Calculated properties

* rhombohedral WFe$_{4}$NiAl$_{4}$ in R$\bar{3}$m, No. 166: DFT-r2SCAN V/N 12 Å^3/atom
* monoclinic Ti$_{3}$W$_{2}$O$_{11}$Cl$_{2}$ in P2$_{1}$, No. 4: DFT-r2SCAN V/N 15 Å^3/atom
* CsAgI2 in I4/mcm: r2SCAN+rVV10 V/N 39 Å^3/atom
* α-MnS: DFT-PBE V/N 18 Å^3/atom; vs lab value: volume 17.82 Å³/atom (diffraction)
* LiMn4AsTe3 in P2221: r2SCAN+rVV10 V/N 26 Å^3/atom
* monoclinic CaGeO$_{2}$(OH)$_{2}$ in P2$_{1}$/c, No. 14: DFT-PBE V/N 9 Å^3/atom
* orthorhombic Na$_{2}$CoS$_{2}$ in Ibam, No. 72: DFT-HSE06 V/N 21 Å^3/atom
* Fe2PtGe in I-4m2: DFT-r2SCAN V/N 14 Å^3/atom
* monoclinic AlTaO$_{4}$ in P2/c, No. 13: DFT-PBE V/N 12 Å^3/atom; vs lab value: AlTaO4 (C2/m): volume 11.73 Å³/atom (diffraction)
* rhombohedral Rb$_{3}$ScF$_{6}$ in R$\bar{3}$, No. 148: DFT-r2SCAN V/N 19 Å^3/atom
* EuBiO4 in C2/c: r2SCAN+rVV10 V/N 13 Å^3/atom
* Li5CuS3 in Imm2: DFT-r2SCAN V/N 15 Å^3/atom
* CrNiRh in Amm2: DFT-r2SCAN V/N 12 Å^3/atom
* tetragonal Na$_{2}$Cu$_{8}$Se$_{5}$ in I4/mmm, No. 139: DFT-HSE06 V/N 18 Å^3/atom
* monoclinic NaCuNi$_{2}$O$_{6}$ in C2/m, No. 12, treated as non-magnetic: DFT-r2SCAN V/N 11 Å^3/atom
* tetragonal Co$_{2}$SiSe$_{4}$ in I$\bar{4}$, No. 82: r2SCAN+rVV10 V/N 22 Å^3/atom
* NdRu2Si2 in I4/mmm, No. 139: DFT-PBE V/N 17 Å^3/atom; vs lab value: volume 16.86 Å³/atom (diffraction)
* RbYSc2Se5 in P21/m: r2SCAN+rVV10 V/N 27 Å^3/atom
* trigonal CsAl(SO$_{4}$)$_{2}$ in P$\bar{3}$, No. 147: DFT-r2SCAN V/N 15 Å^3/atom
* orthorhombic Sr$_{2}$H$_{3}$(NH$_{2}$) in Imm2, No. 44: DFT-r2SCAN V/N 18 Å^3/atom
* orthorhombic CrVTeBr$_{3}$ in Ima2, No. 46: r2SCAN+U+rVV10 V/N 26 Å^3/atom
* LuPt2Al2 in P4/nmm: DFT-r2SCAN V/N 18 Å^3/atom
* LiH in Fm-3m: DFT-PBE V/N 8 Å^3/atom; vs lab value: volume 8.16 Å³/atom (diffraction)
* rhombohedral CaMg$_{2}$Mn$_{6}$P$_{6}$ in R$\bar{3}$, No. 148: r2SCAN+rVV10 V/N 18 Å^3/atom